First-principles data

When SiSe2 (bulk chain structure of edge-sharing tetrahedra, Ibam) is measured, the highest zone-centre phonon is 515 cm⁻¹ (Raman).
Q: What does hybrid DFT (HSE06) give for SiSe2 (P6322) (remark: without LO-TO splitting)?
A: The highest phonon wavenumber at q = 0 (without LO–TO splitting) is 457 1/cm.

Task: estimate the MACE-MPA-0 (machine-learned potential) result for LaSnSbSe6 (P312).
Answer: c<sub>44</sub> 14.08 GPa, Poisson's ratio ν<sub>H</sub> in the Hill approximation 0.410, longitudinal wave speed c<sub>L</sub> in a polycrystal 3.327 km/s, polycrystalline transverse sound velocity 1.300 km/s and Debye temperature from elastic constants 142.1 K

Q: What does rSCAN give for Rb<sub>2</sub>AuCl (Fm-3m)?
A: The computed minimum direct energy gap is 3.837 eV.

Task: estimate the DFT (r2SCAN) result for NbVIr<sub>2</sub> (P4/mmm).
Answer: ΔH<sub>f</sub> -0.59 eV atom⁻¹

Q: What does hybrid DFT (HSE06) give for AgPt<sub>5</sub> (P4/mmm)?
A: The mean atomic volume is 15.5 Å3/atom.

Task: estimate the DFT-PBEsol result for Ag<sub>10</sub>PtAu (Fmmm).
Answer: bulk modulus B<sub>0</sub> 135 GPa

Task: estimate the MACE-MPA-0 (machine-learned potential) result for FeMn<sub>3</sub>PtNi<sub>4</sub> (Imm2) (remark: not the ground state).
Answer: polycrystalline transverse sound velocity 2.809 km/s and Debye temperature from elastic constants 402.1 K

Q: What does PET-OMat-S (machine-learned potential) give for BeCd<sub>3</sub>Se<sub>4</sub> (I-42m)?
A: The mean atomic volume is 26.1 Å3/atom.

In the lab, Li2PtAl (F-43m) shows a = 5.996 Å (diffraction).
Q: What does DFT (r2SCAN) give for Li2PtAl (F-43m)?
A: The volumetric mass density is 7.217 g cm⁻³, the mean distance to the closest neighbouring atom is 2.603 Å, the a-axis lattice constant is 6.011 Å and the mean Pt-site bond distance (CN = 8) is 2.603 Å.

Q: What does DFT (r2SCAN) give for Zn2GeSiSbP3 (P1) (remark: doubtful)?
A: The electron band mass is 0.38 m_e.

Q: What does hybrid DFT (HSE06) give for Sc<sub>3</sub>MgO (Pm-3m)?
A: The mean atomic volume is 17.9 Å3/atom.

Q: What does hybrid DFT (HSE06) give for HgF2 (Pnma)?
A: The computed band gap is 2.75 eV.

Task: estimate the hybrid DFT (HSE06) result for Li3PO4 (I-42m).
Answer: c<sub>33</sub> 114.5 GPa, c<sub>44</sub> 67.88 GPa, Poisson's ratio ν<sub>H</sub> in the Hill approximation 0.245, longitudinal wave speed c<sub>L</sub> in a polycrystal 7.549 km/s, polycrystalline transverse sound velocity 4.385 km/s and Debye temperature from elastic constants 681.4 K

Task: estimate the PET-OMat-S+D3(BJ) (machine-learned potential) result for ordered In<sub>0.6</sub>Al<sub>0.4</sub>P<sub>0.4</sub>As<sub>0.6</sub> (R3m).
Answer: bulk modulus B<sub>0</sub> 65 GPa

Task: estimate the TM result for ordered Ga<sub>1.5</sub>Al<sub>0.5</sub>PN (Pm).
Answer: mean atomic volume 15.2 Å3/atom

Task: estimate the hybrid DFT (HSE06) result for VGe2W3 (P4/mmm).
Answer: mean atomic volume 14.9 Å3/atom

Task: estimate the r²SCAN+D3(BJ) result for MgGa<sub>2</sub>Se<sub>2</sub>Te<sub>2</sub> (C2) (remark: without LO-TO splitting).
Answer: highest phonon wavenumber at q = 0 (without LO–TO splitting) 277 1/cm

Q: What does hybrid DFT (HSE06) give for PtNi<sub>2</sub>Si<sub>4</sub> (R-3m)?
A: The c<sub>33</sub> is 397.6 GPa, the c<sub>44</sub> is 86.46 GPa, the Poisson's ratio ν<sub>H</sub> in the Hill approximation is 0.330, the longitudinal wave speed c<sub>L</sub> in a polycrystal is 6.088 km/s, the polycrystalline transverse sound velocity is 3.066 km/s and the Debye temperature from elastic constants is 430.1 K.

Q: What does DFT (r2SCAN) give for ordered CaHg<sub>0.5</sub>Zn<sub>0.5</sub>Te<sub>2</sub> (R3m)?
A: The volumetric mass density is 4.728 g cm⁻³, the mean distance to the closest neighbouring atom is 2.849 Å, the a-axis lattice constant is 4.660 Å, the length of lattice vector c is 47.98 Å and the average distance from the Te site to the atoms in its nearest-neighbour shell is 2.892 Å.

Q: What does hybrid DFT (HSE06) give for ordered Ba<sub>0.5</sub>Sr<sub>0.5</sub>YSe<sub>3</sub> (Cm)?
A: The computed minimum direct energy gap is 3.035 eV.

Q: What does DFT (r2SCAN) give for ordered Sc<sub>0.5</sub>Al<sub>0.5</sub>N (Pmc2<sub>1</sub>)?
A: The computed band gap is 2.12 eV.

Q: What does DFT (r2SCAN) give for NiAs-type magnesium selenide (-0.75% biaxial strain in the (0001) plane)?
A: The strain energy is 1.200 meV/atom and the mean in-plane stress σ<sub>∥</sub> (positive = tensile) is -1.228 GPa.

In experiments on BaO2 (I4/mmm), the static permittivity is 10.7 (C11, at 2 MHz).
Task: estimate the DFT-PBEsol result for tetragonal barium peroxide (I4/mmm).
Answer: total (electronic + ionic) dielectric constant 16.1

Q: What does hybrid DFT (HSE06) give for Hf<sub>3</sub>S<sub>2</sub>SeTe<sub>3</sub> (R3) (remark: doubtful: it includes the strain energy of another functional's geometry)?
A: The ΔH<sub>f</sub> is -1.32 eV atom⁻¹.

Task: estimate the DFT (r2SCAN) result for Cu2GeS3 (Imm2).
Answer: bulk modulus B<sub>0</sub> 82 GPa

Task: estimate the PET-MAD-S 1.6 (machine-learned potential) result for B<sub>4</sub>P<sub>2</sub>AsSb (P-4m2).
Answer: bulk modulus B<sub>0</sub> 142 GPa

Q: What does MS2 give for ordered Na<sub>0.5</sub>K<sub>0.5</sub>H (R3m)?
A: The ΔH<sub>f</sub> is -0.20 eV atom⁻¹.

Q: What does r²SCAN+D4 give for CdHgZn<sub>5</sub>Te<sub>7</sub> (R3m)?
A: The mean atomic volume is 30.0 Å3/atom.

Task: estimate the GW (G₀W₀@HSE06) result for VInF<sub>3</sub> (Pm-3m) (-2% biaxial strain in the (111) plane).
Answer: computed band gap 3.05 eV

Q: What does DFT (LDA) give for BaPbSe<sub>2</sub> (P6<sub>3</sub>/mmc)?
A: The frequency of the lowest Γ-point optical mode (negative values denote imaginary frequencies) is 35.46 1/cm.

Q: What does hybrid DFT (HSE06) give for B<sub>3</sub>AlP<sub>3</sub>As (Amm2) (remark: without LO-TO splitting)?
A: The highest phonon wavenumber at q = 0 (without LO–TO splitting) is 728 1/cm.

In the lab, unstrained AlP (F-43m) shows a band gap of 2.52 eV.
Task: estimate the BEEF-vdW result for AlP (P42/mnm) (+1.5% biaxial strain in the (100) plane, other dimensions held).
Answer: computed band gap 1.94 eV